HSE06@PBE run on vacancy-ordered double perovskite Cl6Rb2Te (Fm-3m, #225), (1 1 1)-oriented surface, film thickness 6.1 Å finished: electron affinity = 3.2 eV
HSE06@PBE run on alpha-GeSe, freestanding sheet, number of layers: 3 finished: electron affinity = 3.4 eV; vs measured: GeSe (Pnma): electron affinity = 4.27 eV (ionisation energy less the band gap)